{"compound": "Zn₂As₂O₇ (zinc pyroarsenate)", "space_group": "No. 12", "system": "+2% biaxial strain in the (010) plane", "method": "r2SCAN", "theoretical bandgap energy [eV]": 2.56}
{"compound": "Ca3MnReO7", "space_group": "I4mm", "method": "PBEsol", "DOS within ~0.4 eV of EF [states/eV per atom]": 0.245, "spin polarization near EF [%]": 18.80, "largest local spin magnetic moment μ_spin [Bohr magnetons]": 2.782}
{"compound": "CaNb₂O₆Ta", "space_group": "No. 38", "system": "-1.5% biaxial strain in the (100) plane", "method": "PBEsol", "a-axis length [angstrom]": 2.915, "b-axis lattice constant [angstrom]": 11.52, "cell length c [angstrom]": 7.213, "mass density [g/cm3]": 6.898, "mean nearest-neighbour distance [angstrom]": 2.009, "shortest Nb nearest-neighbour distance [angstrom]": 1.914}
{"compound": "Co₂CuNi", "space_group": "No. 25", "system": "-3.6% biaxial strain in the (001) plane, other dimensions held", "method": "PBEsol", "DOS within ~0.2 eV of EF [states/eV per atom]": 1.003, "average vF [10⁵ m/s]": 2.583, "spin polarization near EF [%]": -68.04, "largest local spin magnetic moment μ_spin [Bohr magnetons]": 1.514, "E(ε) − E(0) [meV atom⁻¹]": 47.01, "avg. in-plane stress (+ = tension) [GPa]": -21.38}
{"compound": "Nb₄P₇Ta₃", "space_group": "No. 12", "method": "PBE", "DOS within ~0.4 eV of EF [states/eV per atom]": 0.490}
{"compound": "C₄NbTa₂Ti", "space_group": "No. 65", "method": "PBE", "theoretical bandgap energy [eV]": 0.00}
{"compound": "AsNb₃P₂", "space_group": "No. 8", "system": "Cm order with 42% unlike pairs", "method": "PET-MAD-S 1.6 (machine-learned potential)", "E_form [eV/atom]": -1.00}
{"compound": "Al₂AsSb", "space_group": "No. 115", "method": "PBE", "aggregate shear-wave velocity VS [km s⁻¹]": 2.986, "Debye temperature ΘD from the average sound velocity [K]": 329.4}
{"compound": "GaPSbY", "space_group": "No. 25", "method": "PET-OMAD-S (machine-learned potential)", "E_form [eV/atom]": -0.40}
{"compound": "PtO₂ (platinum(IV) oxide)", "system": "2D form", "method": "MACE-MPA-0 (machine-learned potential)", "E_form [eV/atom]": -0.59}
{"compound": "BiGeSbTe₄", "system": "2D form, -2% uniaxial strain in its plane, at right angles to a shortest lattice vector", "method": "LDA", "theoretical minimum direct band gap [eV]": 0.575}
{"compound": "GdFeO3-type lanthanum vanadite", "system": "+1% biaxial strain in the (001) plane", "method": "PBE", "a-axis length [angstrom]": 5.650, "b-axis lattice constant [angstrom]": 7.962, "cell length c [angstrom]": 5.494, "mass density [g/cm3]": 6.392, "mean nearest-neighbour distance [angstrom]": 2.095, "shortest O nearest-neighbour distance [angstrom]": 2.012, "expt.": "LaVO3 (Pnma): a = 5.558, b = 7.834, c = 5.549 Å (diffraction, on the paper's own axes)"}
{"compound": "BiTeI (bismuth telluride iodide)", "system": "2D form", "method": "PBE", "remark": "doubtful", "valence band maximum below the vacuum level [eV]": 5.66}
{"compound": "L10 GaMn", "system": "at 3 GPa", "method": "AM05", "DOS within ~0.2 eV of EF [states/eV per atom]": 0.492, "average vF [10⁵ m/s]": 5.006, "spin polarization near EF [%]": -29.38, "largest local spin magnetic moment μ_spin [Bohr magnetons]": 2.483}
{"compound": "H2CdO2", "space_group": "P-3m1", "system": "-1.5% uniaxial strain along [0001], other dimensions held", "method": "r²SCAN+D3(BJ)-ATM", "min. optical phonon freq. at Γ (imag. as negative) [1/cm]": 250.8, "mean electronic dielectric constant ε∞": 3.263, "polarization-averaged long-wavelength refractive index": 1.806, "birefringence (ne − no)": -0.157, "expt.": "unstrained H2CdO2 (P-3m1): refractive index 1.7 (at 589 nm, least principal value)"}
{"compound": "Ba₂BiO₆Sb", "space_group": "No. 225", "method": "MACE-MPA-0+D3(BJ) (machine-learned potential)", "modulus of rigidity (Hill average) [GPa]": 58.82, "isotropic Young's modulus in the Voigt–Reuss–Hill (VRH) scheme [GPa]": 153.4, "elastic constant C11 [GPa]": 252.3, "elastic constant C12 [GPa]": 69.58, "elastic constant C44 [GPa]": 43.47, "Poisson's ratio (Hill)": 0.304}
{"compound": "Hg₂STe", "space_group": "No. 123", "method": "PBEsol", "E_form [eV/atom]": 0.00}
{"compound": "Ti2CN", "space_group": "R-3m", "system": "-1.6% uniaxial strain along [0001]", "method": "PBEsol", "DOS within ~0.2 eV of EF [states/eV per atom]": 0.328, "E(ε) − E(0) [meV atom⁻¹]": 3.572, "uniaxial stress (tension positive) [GPa]": -7.310}
{"compound": "GaN₄Sc₃", "space_group": "No. 25", "system": "at 4 GPa", "method": "HSE06", "theoretical minimum direct band gap [eV]": 2.463}
{"compound": "CuNi₂O₃", "space_group": "No. 63", "method": "PBE", "remark": "doubtful", "E_form [eV/atom]": -0.53}
{"compound": "AuKO₆Se", "space_group": "No. 149", "system": "at 12 GPa", "method": "PBE", "remark": "doubtful", "me* [m_e]": 2.74}
{"compound": "PbSn", "space_group": "No. 166", "system": "started as R3m", "method": "PET-OMAD-S (machine-learned potential)", "remark": "doubtful: it relaxed to a cell whose proportions differ from the given one's by over 8%", "relative energy vs. the P4/mmm polymorph [meV atom⁻¹]": 0.80}
{"compound": "HfO₄Sn", "space_group": "No. 123", "method": "HSE06@PBE", "theoretical bandgap energy [eV]": 2.13}
{"compound": "HfZr3N4", "space_group": "Pm-3m", "method": "LDA", "cell volume per atom [Å³ per atom]": 11.6}